DFT results

r2SCAN, of the electrons alone, at long wavelengths gives orthorhombic K2BeZnAs2 [#59] a birefringence magnitude of 0.804 and a RI of 2.614.

anisotropic Eliashberg theory in PBEsol gives ThRhH6 [F-43m] a superconducting critical temperature T_c (anisotropic Migdal–Eliashberg) of 0.0 K.

r2SCAN+rVV10 predicts that trigonal Cu2MgTe2 [#164] has a density ρ of 6.28 g/cm3, a signed distance to the hull of all other phases (positive above) of 103 meV/atom and a cohesive energy of 3.37 eV/atom.

r2SCAN predicts that orthorhombic Rb2ZrS4 [#61] has a high-frequency relative permittivity of 4.41.

r2SCAN+rVV10 gives hexagonal NaSrP [#189] a volume per atom of 25 Å³ per atom.

r2SCAN predicts that cubic CsSrIrH6 [#216] has a calculated E_g (direct) of 3.33 eV.

r2SCAN+rVV10 predicts that orthorhombic PbHgO2 [#62] has a formation energy per atom of -0.8 eV/atom.

HSE06+D3 predicts that cinnabar (HgS) has a volume per atom of 23 Å³ per atom. Experiment gives HgS (P3221) a volume of 23.55 Å³/atom (diffraction).

PBEsol gives hexagonal SrHg3 [#194] an ω_log of 3.2 meV, an intrinsic London penetration depth of 53 nm, a clean-limit coherence length of 199 nm, a superconducting gap variation over the Fermi surface of 31 % and a λ_ep⟨(ħω)²⟩ of 31 meV².

r2SCAN predicts that orthorhombic BaTiOF4 [#57] has a density ρ of 4.70 g/cm3 and a cohesive energy of 5.78 eV/atom.

r2SCAN+rVV10 predicts that tetragonal ZrTiSb [#129] has a total magnetic moment per atom of 0.0 μ_B/atom.

r2SCAN gives rhombohedral Ti3CO [#160] a formation energy per atom of -1.6 eV/atom.

r2SCAN+rVV10 predicts that RbK2Bi [Fm-3m] has a volume per atom of 40 Å³ per atom.

r2SCAN, for one domain at 0 K predicts that tetragonal Na2MgSnS4 [#121] has a magnitude of d_33 along [001] of 0.0 pC/N.

PBEsol predicts that hexagonal Yb3AuIn3Ge2 [#189] has a fully quasi-harmonic average linear thermal expansivity at 300 K using the PBEsol functional of 18.9 10⁻⁶/K.

r2SCAN predicts that orthorhombic NiSi4P3 [#25] has a density ρ of 3.06 g/cm3, a signed distance to the hull of all other phases (positive above) of 51 meV/atom, a cohesive energy of 4.40 eV/atom and a Fermi-level density of states of 0.21 per eV per atom.

HSE06 gives orthorhombic Li2GeTe2 [#31] a calculated bandgap of 1.2 eV.

r2SCAN+rVV10 with independent particles and G0W0's gap gives KReP2 [P63/mmc] an IPA optical dielectric constant of 12.33, a polarization-dependent absorption edge shift of 1.25 eV, a theoretical maximum solar cell efficiency for a film 500 nm thick of 29.8 % and an absorption coefficient at 1064 nm of 0.00 per μm.

r2SCAN gives tetragonal Ca2RhH6 [#99] a formation energy per atom of -0.6 eV/atom.

r2SCAN+rVV10 gives fluorite-type BaCl2 a density ρ of 3.57 g/cm3, a signed distance to the hull of all other phases (positive above) of 15 meV/atom and a cohesive energy of 4.63 eV/atom. When BaCl2 (Pnma) is measured, the density is 3.856 g/cm³ (listed as specific gravity) and the cohesive energy is 304.6 kcal/mol.

r2SCAN, of the electrons alone, at long wavelengths gives PbBeF4 [Pnma] a RI of 1.653 and a birefringence magnitude of 0.033. Measurements on PbBeF4 (phase not stated) find a refractive index of 1.612 (at 589 nm, least principal value).

r2SCAN gives tetragonal AlSbO4 [#109] a CBM effective mass of 0.33 m_0.

r2SCAN+rVV10 predicts that hexagonal Sb2Se3 [#186] has a lowest optical phonon frequency ω_opt(Γ) of -51 cm-1 and a highest zone-centre vibrational frequency including the LO shift of 246 cm-1.

r2SCAN predicts that LaThN2Cl [P3m1] (temperature: 300) has a κ_L along the highest-κ direction at 300 K (r2SCAN, BTE) of 9.96 W/mK, a κ_lat along the lowest-conductivity axis (T = 300 K, BTE, r²SCAN) of 1.78 W/mK, a max/min LTC anisotropy at 300 K (DFT-r2SCAN + BTE) of 5.61, an average lattice thermal conductivity κ_L at 300 K without isotope scattering (Boltzmann transport equation, r2SCAN) of 7.26 W/mK, a mean relative phonon linewidth at 300 K (BTE, r2SCAN) of 1.4 % and a proportion of κ_L due to wave-like phonon tunnelling at 300 K (Boltzmann equation, r2SCAN) of 1 %.